Simulation summary

DFT-r2SCAN gives rhombohedral Al4PAsSb2 (R3m, No. 160) (under +2.4% shear between [1-100] and [11-20]) (remark: without LO-TO splitting) an ω_max(Γ) of 424 cm⁻¹.
DFT-r2SCAN gives Ni3Sn-type Sc3In (remark: without LO-TO splitting) an ω_max(Γ) of 247 cm⁻¹.
DFT-r2SCAN gives cubic Nb3CrC4 (Pm-3m, No. 221) (remark: without LO-TO splitting) an ω_max(Γ) of 610 cm⁻¹.
rVV10 gives rhombohedral TiF (R-3m, No. 166) (ε_biax = -1% in the (0001) plane) (remark: without LO-TO splitting) an ω_max(Γ) of 517 cm⁻¹.
DFT-HSE06 predicts that Nb2Mo3 (I4/mmm) (remark: without LO-TO splitting) has an ω_max(Γ) of 273 cm⁻¹.
DFT-r2SCAN gives Au2ZnSiS4 (Pmn21) (remark: without LO-TO splitting) an ω_max(Γ) of 515 cm⁻¹.
DFT-PBEsol predicts that tetragonal Nb2Ta2GeSi (P4mm, No. 99) (remark: without LO-TO splitting) has an ω_max(Γ) of 382 cm⁻¹.
DFT-r2SCAN predicts that tetragonal LaOsSi3 (I4mm, No. 107) (remark: without LO-TO splitting) has an ω_max(Γ) of 390 cm⁻¹.
PET-OMat-S (machine-learned potential) predicts that hexagonal TiRuAs (P-62m, No. 189) (remark: without LO-TO splitting) has an ω_max(Γ) of 287 cm⁻¹.
HSE12 predicts that rhombohedral Ag5Sn (R32, No. 155) (remark: without LO-TO splitting) has an ω_max(Γ) of 154 cm⁻¹.
PET-OMAD-S (machine-learned potential) gives Ir3Si2Al (P4/mmm) (remark: without LO-TO splitting) an ω_max(Γ) of 421 cm⁻¹.
DFT-PBEsol gives orthorhombic GaB3P2Sb2 (Cmm2, No. 35) (remark: without LO-TO splitting) an ω_max(Γ) of 634 cm⁻¹.
DFT-r2SCAN gives orthorhombic Pb4ZnS4Te (Imm2, No. 44) (remark: without LO-TO splitting) an ω_max(Γ) of 251 cm⁻¹.
PET-OMat-S (machine-learned potential) predicts that cubic VPd3 (Pm-3m, No. 221) (under uniaxial strain of +2.25% in the [111] direction, other dimensions fixed) (remark: not the ground state; without LO-TO splitting) has an ω_max(Γ) of 207 cm⁻¹.
DFT-r2SCAN gives monoclinic Sc5YN6 (P2/m, No. 10) (remark: without LO-TO splitting) an ω_max(Γ) of 662 cm⁻¹.
DFT-r2SCAN predicts that triclinic SrBO3 (P1, No. 1) (remark: without LO-TO splitting) has an ω_max(Γ) of 1439 cm⁻¹.
DFT-PBEsol gives tetragonal Li3VO4 (I-42m, No. 121) (remark: without LO-TO splitting) an ω_max(Γ) of 825 cm⁻¹. Measurements on Li3VO4 (Pmn21) find a highest zone-centre phonon of 884 cm⁻¹ (powder, infrared absorption).
DFT-HSE06 predicts that V2Fe (P-3m1) (at 7.5 GPa) (remark: without LO-TO splitting) has an ω_max(Γ) of 341 cm⁻¹.
r2SCAN+D3(BJ) gives rhombohedral ordered In0.4Al0.6N (R3m, No. 160) (remark: without LO-TO splitting) an ω_max(Γ) of 856 cm⁻¹.
PET-OMat-S+D3(BJ) (machine-learned potential) gives trigonal RbLiSnCl6 (P312, No. 149) (ε_biax = -1.6% in the (0001) plane) (remark: without LO-TO splitting) an ω_max(Γ) of 321 cm⁻¹.
DFT-HSE06 gives cubic TaCr2 (Fd-3m, No. 227) (remark: without LO-TO splitting) an ω_max(Γ) of 423 cm⁻¹.
MACE-MPA-0 (machine-learned potential) predicts that HfZrMoIr (P4mm) (remark: without LO-TO splitting) has an ω_max(Γ) of 176 cm⁻¹.
DFT-HSE06 predicts that tetragonal CdCo3O4 (P-4m2, No. 115) (remark: not the ground state; without LO-TO splitting) has an ω_max(Γ) of 542 cm⁻¹.
DFT (LDA) gives antiperovskite Li3TeH (remark: without LO-TO splitting) an ω_max(Γ) of 758 cm⁻¹.